{"formula": "rhombohedral In2CO", "sg": "R-3m", "xc": "HSE", "remark": "without LO-TO splitting", "highest zone-center phonon [cm⁻¹]": 559}
{"formula": "tetragonal Pd2Cu2InSn", "sg": "I4mm", "case": "under biaxial strain of +1.6% in the (110) plane", "xc": "r²SCAN+rVV10", "volume [Å³ per atom]": 16.7}
{"formula": "monoclinic AlSBr", "sg": "C2/m", "xc": "rVV10", "remark": "without LO-TO splitting", "highest zone-center phonon [cm⁻¹]": 478}
{"formula": "monoclinic Sr2AuBiO6", "sg": "C2/m", "case": "under biaxial strain of +1.6% in the (010) plane", "xc": "r²SCAN", "energy relative to the unstrained cell [meV/atom]": 3.668, "mean in-plane stress, positive in tension [GPa]": 2.407}
{"formula": "Cs3Rb5Te4", "sg": "Pm", "xc": "SCAN", "theoretical smallest direct gap [eV]": 2.091}
{"formula": "monoclinic InGaBAlP4", "sg": "Pm", "case": "-3.6% [001] uniaxial strain", "xc": "GGA-PBEsol", "volume [Å³ per atom]": 18.7}
{"formula": "rhombohedral HfCuPd3Zn", "sg": "R3m", "xc": "GGA-PBEsol", "formation energy [eV per atom]": -0.40}
{"formula": "tetragonal CsRbCaI4", "sg": "I4mm", "xc": "HLE17", "hole mass (harmonic mean over directions) [m_e]": 2.365}
{"formula": "hexagonal Ba2Zn2SiGe", "sg": "P-6m2", "xc": "GGA-PBEsol", "elastic constant C33 [GPa]": 71.99, "elastic constant C44 [GPa]": 30.88, "Poisson's ratio (Hill average)": 0.226, "longitudinal speed of sound in a polycrystal [km/s]": 4.097, "transverse speed of sound in a polycrystal [km/s]": 2.437, "elastic Debye temperature [K]": 270.3}
{"formula": "trigonal LaSc2NO2", "sg": "P-3m1", "xc": "r²SCAN", "volume [Å³ per atom]": 12.9}
{"formula": "triclinic LiAgSc2Se3Te", "sg": "P1", "xc": "r²SCAN", "remark": "doubtful", "hole mass (harmonic mean over directions) [m_e]": 2.135}
{"formula": "tetragonal Mg2ScPd3", "sg": "P4/mmm", "xc": "vdW-DF-cx", "formation energy [eV per atom]": -0.77}
{"formula": "trigonal MgCd2O3", "sg": "P3m1", "xc": "MS-B86bl", "formation energy [eV per atom]": -1.38}
{"formula": "monoclinic K4Pd2SO5", "sg": "Cm", "xc": "SevenNet-l3i5 (machine-learned potential)", "volume [Å³ per atom]": 16.7}
{"formula": "tetragonal Pt3CuAl2", "sg": "P4/mmm", "xc": "r²SCAN", "resistivity times mean free path, ρλ (along c) [10⁻¹⁶ Ω m²]": 25.92}
{"formula": "Zn3GaAlS6", "sg": "R3m", "xc": "rev-vdW-DF2", "remark": "doubtful: it includes the strain energy of another functional's geometry", "formation energy [eV per atom]": -0.87}
{"formula": "Ni6Ge2Si", "sg": "P-62m", "case": "+2% biaxial strain in the (0001) plane", "xc": "GGA-PBEsol", "strain normal to the (0001) plane [%]": -4.077}
{"formula": "tetragonal CsRbCa2As2", "sg": "P4mm", "xc": "PET-OMat-S (machine-learned potential)", "remark": "without LO-TO splitting", "highest zone-center phonon [cm⁻¹]": 208}
{"formula": "trigonal GaAlAsSb", "sg": "P3m1", "xc": "LDA", "volume [Å³ per atom]": 25.3}
{"formula": "ilmenite-type lithium niobate", "xc": "GGA-PBEsol", "static dielectric constant": 22.2, "experiment": "LiNbO3 (R3c): static permittivity 28 (single crystal, along polar axis)"}
{"formula": "chalcopyrite magnesium germanium phosphide", "xc": "GGA-PBEsol", "bulk modulus [GPa]": 69}
{"formula": "monoclinic nickel tungstate", "sg": "P2/c", "case": "+2% (001) biaxial strain, out-of-plane dimension fixed", "xc": "HSE", "remark": "not the ground state", "largest spin moment on one atom [μB]": 1.771, "energy relative to the unstrained cell [meV/atom]": 9.246, "mean in-plane stress, positive in tension [GPa]": 6.626, "experiment": "unstrained NiWO4 (P2/c): ordered moment 2.25 μB (single crystal, for Ni, single-crystal neutron diffraction)"}
{"formula": "tetragonal CaScPt2Zn", "sg": "I-4m2", "xc": "r²SCAN", "resistivity from phonons at 300 K (in the basal plane) [μΩ cm]": 23.48, "resistivity from phonons at 300 K (along c) [μΩ cm]": 14.53, "electron-phonon coupling constant λ": 0.258, "electrons' mean free path at 300 K [nm]": 9.461}
{"formula": "cubic CsKS", "sg": "F-43m", "xc": "GGA-PBEsol", "shear modulus (Hill average) [GPa]": 5.59, "Young's modulus (Hill average) [GPa]": 15.16, "elastic constant C11 [GPa]": 30.39, "elastic constant C12 [GPa]": 11.06, "elastic constant C44 [GPa]": 3.81}
{"formula": "tetragonal LaLuZrGa2", "sg": "I-4m2", "xc": "PET-OMat-S (machine-learned potential)", "formation energy [eV per atom]": -0.39}
{"formula": "tetragonal MnPt2Ga", "sg": "P4/mmm", "xc": "GGA-PBEsol", "remark": "not the ground state", "lowest optical phonon at the zone centre (negative if imaginary) [cm⁻¹]": 71.51}
{"formula": "monoclinic Sr6S5Te", "sg": "C2/m", "case": "lattice parameters set to Ba6S5Te values", "xc": "GGA-PBEsol", "theoretical band gap [eV]": 2.36}
{"formula": "ZrS", "sg": "Cmcm", "xc": "MACE-MPA-0 (machine-learned potential)", "volume [Å³ per atom]": 17.7, "experiment": "ZrS (P4/nmm): volume 19.88 Å³/atom (diffraction)"}
{"formula": "hexagonal TaWCN", "sg": "P-6m2", "xc": "TPSS", "formation energy [eV per atom]": -0.56}
{"formula": "rhombohedral HgCd4STe4", "sg": "R3m", "case": "+1.6% (0001) biaxial strain, out-of-plane dimension fixed", "xc": "r²SCAN", "lowest optical phonon at the zone centre (negative if imaginary) [cm⁻¹]": 18.47}
{"formula": "KOsF6", "sg": "R-3m", "xc": "vdW-DF-C09", "theoretical band gap [eV]": 1.00}
{"formula": "zinc-blende SiGe", "sg": "F-43m", "case": "+1.5% shear strain between [001] and [110]", "xc": "Tersoff (force field)", "energy relative to the unstrained cell [meV/atom]": 1.040, "shear stress [GPa]": 1.044}